DFT results

Task: estimate the PET-MAD-S 1.6 (machine-learned potential) result for AsGaIn<sub>3</sub>Sb<sub>3</sub> in Pmm2, #25.
Answer: incompressibility 47 GPa

Q: What does TPSS give for the magnesium lanthanum titanium oxide MgLa<sub>2</sub>TiO<sub>6</sub> in P4/mmm, #123?
A: The directionally averaged hole effective mass (harmonic mean) is 0.989 m_0.

Task: estimate the PBEsol result for MnZn in Pm-3m.
Answer: volume 12.7 Å³/atom
When MnZn (Pm-3m) is measured, the volume is 14.47 Å³/atom (diffraction).

Q: What does PET-OMAD-S (machine-learned potential) give for the titanium carbide Ti<sub>6</sub>C<sub>5</sub> in C2/m, #12?
A: The volume is 10.9 Å³/atom.

Task: estimate the PBE result for B<sub>2</sub>O<sub>6</sub>ScY in R-3, #148 (under biaxial strain of +3% in the (0001) plane).
Answer: calculated smallest valence-to-conduction band gap at the same k-point 4.319 eV

Q: What does HSE03 give for the strontium zirconium titanium oxide Sr<sub>2</sub>ZrTiO<sub>6</sub> in P4/mbm, #127?
A: The calculated bandgap energy is 3.17 eV.

Q: What does PBEsol give for the Ag-Ni-Sn compound Ag<sub>5</sub>NiSn<sub>2</sub> in Pmmn, #59 (remark: without LO-TO splitting)?
A: The highest phonon wavenumber at q = 0 (without LO–TO splitting) is 179 cm^-1.

Q: What does r²SCAN+rVV10 give for the magnesium mercury zinc sulfide Mg<sub>2</sub>HgZnS<sub>4</sub> in Cm, #8 (remark: doubtful: it includes the strain energy of another functional's geometry)?
A: The formation energy from the elements is -1.11 eV atom⁻¹.

Q: What does PET-OMat-S (machine-learned potential) give for the Ni-Co-Al compound Ni<sub>3</sub>CoAl<sub>6</sub> in P3m1, #156?
A: The Voigt–Reuss–Hill shear modulus is 80.54 GPa, the VRH Young's modulus is 201.3 GPa, the second-order elastic constant C<sub>11</sub> is 233.3 GPa, the second-order elastic constant C<sub>12</sub> is 92.32 GPa, the second-order elastic constant C<sub>13</sub> is 70.11 GPa and the second-order elastic constant C<sub>33</sub> is 274.8 GPa.

Q: What does PBEsol give for the scandium indium nitride Sc<sub>2</sub>InN<sub>3</sub> in Immm, #71 (under biaxial strain of -2.4% in the (001) plane)?
A: The elastic strain energy is 19.25 meV atom⁻¹ and the average in-plane stress (tensile positive) is -11.10 GPa.

Q: What does PET-MAD-S 1.6+D3(BJ) (machine-learned potential) give for AsI<sub>3</sub> in R-3, #148 (+1% [1-100] uniaxial strain)?
A: The volume is 38.2 Å³/atom.
In the lab, unstrained AsI3 (R-3) shows a volume of 40.19 Å³/atom (diffraction).

Q: What does SevenNet-0+D3(BJ) (machine-learned potential) give for CdZn3S2Se2 in P3m1 (-2.4% uniaxial strain along [1-100])?
A: The volume is 22.2 Å³/atom.